## GaSe (P-6m2), sheet, 3 layers
LDA results
calculated bandgap energy: 1.03 eV
measured: GaSe (monolayer, P-6m2): band gap 3.5 eV (monolayer, film, scanning tunnelling spectroscopy)

## Li₃VS₄ (P-43m)
BLYP results
calculated bandgap energy: 1.85 eV

## Y₂O₂Te (I4/mmm), (100) surface plane, 3.9 Å thin film
LDA results
calculated bandgap energy: 1.18 eV

## SnCO₄ (I-4), (100) surface plane, 7.3 Å thin film
PBE+D3 results
calculated bandgap energy: 2.34 eV